DFT results

crystal; symmetry; system; expt.; method; result
lithium copper titanium sulfide (LiCu₃TiS₄); P-43m; -; a = 5.506 Å (single crystal, 293 K, single-crystal X-ray diffraction); vdW-DF3-opt2; unit cell dimension a 5.455 angstrom
Ba2ZrS4; I4/mmm; -; a = 4.854, c = 15.911 Å (single crystal, 100 K, single-crystal X-ray diffraction); r2SCAN+rVV10; "unit cell dimension a 4.959 angstrom; c lattice constant 15.761 angstrom"
stibnite Sb₂S₃; Pnma; -; a = 11.311, b = 3.836, c = 11.229 Å (diffraction, on the paper's own axes); r2SCAN+D3; "unit cell dimension a 11.465 angstrom; lattice parameter b 3.837 angstrom; c lattice constant 11.204 angstrom"
Tl2Cu2SnS4; Ibam; -; volume = 22.58 Å³/atom (175 K, diffraction); RPBE; V/N 25.4 Å^3/atom
tetragonal Mn₂B; I4/mcm; -; volume = 9.29 Å³/atom (diffraction); PET-OMat (a learned potential that was trained on PBE), at its own relaxed structure and not DFT's; V/N 8.8 Å^3/atom
Pr-Pt compound PrPt; Pnma; -; PrPt (Cmcm): formation enthalpy = -206.9 kJ/mol (298 K, high temperature calorimetry); OFR2; ΔEf -1.18 eV/atom
orthorhombic BiTaO₄; -; structure relaxed at the r²SCAN level; -; r2SCAN with independent particles and HSE06's gap; high-frequency dielectric constant ε∞ 4.96
YBCO (Ba2YCu3O7); -; -; -; BLYP; "stiffness matrix element C33 98.4 GPa; stiffness matrix element C44 42.4 GPa; stiffness matrix element C66 75.7 GPa"
L12-ordered Mn₃Ir; -; -; -; revPBE; net spin moment 0.42 μB per atom
rhombohedral Sb; -; -; volume = 29.99 Å³/atom (78 K, diffraction); rev-vdW-DF2; V/N 31.3 Å^3/atom
CuHg(SeO₃)₂; P2₁/c; -; -; DFT-r2SCAN; ΔEf -0.75 eV/atom
cristobalite-type BPO₄; I-4; -; a = 4.345, c = 6.641 Å (low-cristobalite type, 298 K, powder XRD); revTPSS; "unit cell dimension a 4.407 angstrom; c lattice constant 6.681 angstrom"